First-principles data

CuPN2 in I-42d, No. 122 / SOGGA11-X / theoretical largest spacing between adjacent energy levels near the Fermi level: 5.575 eV / theoretical E_gap (HOMO-LUMO): 5.575 eV
α-GeSe in Pnma / HSE12s+SOC / theoretical largest spacing between adjacent energy levels near the Fermi level: 1.307 eV / theoretical E_gap (HOMO-LUMO): 1.307 eV; vs measured: band gap 1.2 eV (optical)
Hg3As2Cl2 in P-1, No. 2, phosphorus replacing arsenic (P_As), 1 in every 10 substituted / TPSSh / theoretical largest spacing between adjacent energy levels near the Fermi level: 1.534 eV / theoretical E_gap (HOMO-LUMO): 1.534 eV
MnHfAs2O8 in I-4m2, No. 119, neutral manganese-on-arsenic antisite (Mn_As) (site 2 of 2), 36-atom simulation cell / M05-2X (remark: not the ground state; doubtful) / theoretical largest spacing between adjacent energy levels near the Fermi level: 5.009 eV
potassium trifluorostannate(II) in P21/m, No. 11, sodium replacing potassium (Na_K), 1 in every 6 substituted / CAM-B3LYP (remark: doubtful: it relaxed to a cell whose proportions differ from the given one's by over 8%) / theoretical largest spacing between adjacent energy levels near the Fermi level: 7.446 eV / theoretical E_gap (HOMO-LUMO): 7.446 eV
ordered WS1.5Se0.5 in P1, No. 1, tellurium replacing sulfur (Te_S) (site 2 of 3), 1 in every 18 substituted / r²SCAN+rVV10+SOC / theoretical largest spacing between adjacent energy levels near the Fermi level: 1.002 eV / theoretical E_gap (HOMO-LUMO): 1.002 eV
WMo2S3Se3 in P3m1, No. 156 / GW (G0W0 from PBEsol) / theoretical largest spacing between adjacent energy levels near the Fermi level: 1.167 eV / theoretical E_gap (HOMO-LUMO): 1.167 eV
ordered In0.8Ga0.2P0.6Sb0.4 in I-4m2, No. 119, neutral antimony-on-phosphorus antisite (Sb_P) (next to 4 In), 30-atom simulation cell / HSE06 hybrid DFT / theoretical largest spacing between adjacent energy levels near the Fermi level: 0.662 eV / theoretical E_gap (HOMO-LUMO): 0.662 eV
Sc4Al3N7 in Cm, No. 8, oxygen replacing nitrogen (O_N) (site 4 of 7), 1 in every 21 substituted / HSE06 hybrid DFT / theoretical largest spacing between adjacent energy levels near the Fermi level: 1.620 eV / theoretical E_gap (HOMO-LUMO): 0.000 eV
Ag3PSe4 in Pmn21, No. 31, chromium replacing phosphorus (Cr_P), 1 in every 4 substituted / HSE06 hybrid DFT / theoretical largest spacing between adjacent energy levels near the Fermi level: 0.799 eV / theoretical E_gap (HOMO-LUMO): 0.042 eV / total spin moment m_s of the cell: 1 Bohr magnetons / highest spin magnetic moment among all atomic sites: 2.549 Bohr magnetons
PtSnS in Pca21, No. 29 / TASK / theoretical largest spacing between adjacent energy levels near the Fermi level: 0.902 eV / theoretical E_gap (HOMO-LUMO): 0.902 eV
Lu4Zr3O12 in P-1, No. 2 / DFT-LDA / theoretical largest spacing between adjacent energy levels near the Fermi level: 4.056 eV / theoretical E_gap (HOMO-LUMO): 4.056 eV
Bi2Sb2S3Se3, P substituting for Sb (6-fold site) in a sheet, 1 in 12 / DFT (PBEsol) / theoretical largest spacing between adjacent energy levels near the Fermi level: 0.928 eV / theoretical E_gap (HOMO-LUMO): 0.928 eV
CuC2N3 in Cmcm / PBE0 / theoretical largest spacing between adjacent energy levels near the Fermi level: 4.119 eV / theoretical E_gap (HOMO-LUMO): 4.119 eV
Rb2ThSnS4 in P2/m, No. 10, neutral thorium interstitial (Th_i), 32-atom simulation cell / HSE03 / theoretical largest spacing between adjacent energy levels near the Fermi level: 1.088 eV / theoretical E_gap (HOMO-LUMO): 1.088 eV
Sc3InGa2N6 in Pm / r²SCAN+D3(BJ)+SOC / theoretical largest spacing between adjacent energy levels near the Fermi level: 1.163 eV / theoretical E_gap (HOMO-LUMO): 1.163 eV
ordered Ba0.5Sr0.5SeO4 in R-3, No. 148 / HSE06 hybrid DFT / theoretical largest spacing between adjacent energy levels near the Fermi level: 6.057 eV / theoretical E_gap (HOMO-LUMO): 6.057 eV
Na2ScAgF6 in R3, neutral Ag-on-Na antisite (site 1 of 2), 30-atom cell / HSE06 hybrid DFT / theoretical largest spacing between adjacent energy levels near the Fermi level: 4.603 eV / theoretical E_gap (HOMO-LUMO): 4.603 eV
Zr2N2O in I4/mmm, No. 139, neutral zirconium interstitial (Zr_i), 25-atom simulation cell / DFT-LDA (remark: doubtful: the moment doesn't fit the electron count, so bands are partly filled on this k-mesh) / theoretical largest spacing between adjacent energy levels near the Fermi level: 1.240 eV / theoretical E_gap (HOMO-LUMO): 0.000 eV
SnSb2Te4 in R-3m, No. 166, hafnium replacing tin (Hf_Sn), 1 in every 4 substituted / HSE06 hybrid DFT / theoretical largest spacing between adjacent energy levels near the Fermi level: 0.582 eV / theoretical E_gap (HOMO-LUMO): 0.000 eV
Ba2SrWO6 in C2/m, No. 12, selenium replacing oxygen (Se_O) (5-fold site), 1 in every 24 substituted / HSE06 hybrid DFT / theoretical largest spacing between adjacent energy levels near the Fermi level: 3.663 eV / theoretical E_gap (HOMO-LUMO): 3.663 eV
21R-silicon carbide, bismuth replacing silicon (Bi_Si) (site 2 of 7), doped with 14.3% bismuth / r2SCAN meta-GGA / theoretical largest spacing between adjacent energy levels near the Fermi level: 0.504 eV / theoretical E_gap (HOMO-LUMO): 0.000 eV; vs measured: undoped SiC (21R, R3m): band gap 2.86 eV (4.2 K, indirect, exciton gap (exciton binding energy not added))
delafossite ScCuO2 in R-3m, Ge substituting for O, 1 in 14 / HSE06 hybrid DFT / theoretical largest spacing between adjacent energy levels near the Fermi level: 1.326 eV / theoretical E_gap (HOMO-LUMO): 0.716 eV; vs measured: undoped ScCuO2 (3-layer polytype, R-3m): optical gap 3.88 eV (powder, UV-vis absorption spectra)
Ag3VTe4 in Pmn21, No. 31 / r2SCAN meta-GGA / theoretical largest spacing between adjacent energy levels near the Fermi level: 0.241 eV / theoretical E_gap (HOMO-LUMO): 0.241 eV